Computed values

Compound; Symmetry; System; Theory; Remark; Result; experimental value
PtCo3Ni; R3m; -; PET-OMat-S (machine-learned potential); -; softest optical mode frequency at q = 0 (negative if unstable) 65.89 cm-1; -
In2Al4As3Bi3; P3m1; -; vdW-DF2; -; ΔEf -0.2 eV atom⁻¹; -
Y4Co3Zn; Pmm2; +1% biaxial strain parallel to (010), zero out-of-plane strain; r2SCAN; doubtful: it relaxed to a cell whose proportions differ from the given one's by over 8%; calculated E_gap 0.0 eV; -
Mo5Al2C2N; R-3m; under 10 GPa pressure; TASK; -; DOS near EF (about ±0.2 eV) 0.805 states/eV per atom; -
Co8Fe4AlSi3; Pm-3m; +3% biaxial strain in the (001) plane, other dimensions held; r2SCAN; -; "DOS near EF (about ±0.4 eV) 0.212 states/eV per atom; spin polarization near the Fermi level 54.22 %; highest spin moment of any atom 3.084 μB"; -
Cu2HgSnSSe3; Cm; -; LDA; -; calculated E_gap 0.0 eV; -
Pb5ZnSe5Te; P3; -; PET-OMat-S (machine-learned potential); without LO-TO splitting; top zone-centre optical mode 170 cm-1; -
Pb4S3; R-3m; -; LDA; -; cell volume per atom 25 Å^3/atom; -
MoSe3; P6_322; -; LDA; doubtful: the cell's symmetry or starting geometry may have kept it from a lower structure; DOS near EF (about ±0.2 eV) 0.780 states/eV per atom; -
HfNb6C2N5; Imm2; -; PBEsol; -; calculated E_gap 0.0 eV; -
Hf2Nb2WC5; R3m; +1.6% biaxial strain parallel to (0001), zero out-of-plane strain; vdW-DF-cx; -; DOS near EF (about ±0.2 eV) 0.278 states/eV per atom; -
CuGa2S4; P-3m1; with the lattice vectors of CrGa2S4; LDA; -; DOS near EF (about ±0.2 eV) 0.404 states/eV per atom; -
NiPS3; C2/m; -; HSE06; -; "calculated lowest direct band-gap energy E_dir 2.987 eV; highest spin moment of any atom 1.497 μB"; band gap = 1.6 eV (monoclinic, approximate), ordered moment = 1.05 μB (for Ni, by neutron diffraction)
Rb2InBiBr6; Fm-3m; with the lattice vectors of Rb2InBiI6; M06-2X; -; "calculated lowest direct band-gap energy E_dir 4.554 eV; median of the energy distribution of optical transitions 7.708 eV"; -
B2 TaMo; -; -; HSE12s; -; calculated E_gap 0.0 eV; -
Sc2Ti6N; Fm-3m; +1.5% [001] uniaxial strain; optB86b-vdW; -; DOS near EF (about ±0.2 eV) 1.294 states/eV per atom; -
Mn6Cu2In; Immm; -; SOGGA11; "not the ground state; doubtful"; calculated E_gap 0.0 eV; -
Sr12Ag2InGa; Cmmm; -; r2SCAN; -; ΔEf -0.2 eV atom⁻¹; -
TiMo3Se5Te3; Cm; -; rev-vdW-DF2; -; cell volume per atom 23 Å^3/atom; -
CTe2; P-3m1; -; LDA; -; calculated E_gap 0.0 eV; -
CaPbTe2; P4/mmm; with the lattice vectors of CaSnTe2; r2SCAN; -; conduction-band effective mass 0.15 m0; -
ZrSiC2; Pmc2_1; -; PBEsol; -; DOS near EF (about ±0.2 eV) 0.048 states/eV per atom; -
NpAl3; Pm-3m; +3% uniaxial strain along [110]; PBEsol; not the ground state; net magnetization 1.0 μB/atom; -
Sr4Co5Pd3Sn2Ge6; Fmm2; -; MACE-MPA-0 (machine-learned potential); -; softest optical mode frequency at q = 0 (negative if unstable) 55.83 cm-1; -
Ti4Ta4TeSe3; I4mm; -; r2SCAN+D3(BJ); doubtful; bulk modulus 71 GPa; -
Mg6Te5Se; C2/m; -1.2% [010] uniaxial strain; TASK; -; hole effective mass (harmonic mean over directions) 0.419 m0; -
Pt3PdCo4; P4mm; -; EAM (force field); -; bulk modulus 223 GPa; -
CrGeAl2; I4/mmm; strained +3.6% in shear between [100] and [001]; PBEsol; -; net magnetization 0.0 μB/atom; -
ordered In2CS0.5Se0.5; I-4; -; MS2; -; cell volume per atom 21 Å^3/atom; -
VHf2SeS5; Cm; -; PBEsol; -; calculated E_gap 0.0 eV; -
TiS; P-6m2; under 8 GPa pressure; GW (G₀W₀@PBE); -; calculated E_gap 0.0 eV; -
Hf2Zr2Se7Te; Cm; at 6 GPa; r2SCAN+D3(BJ); -; "longest Zr bond length in the first coordination shell 2.841 Å; relative volume change -12.09 %"; -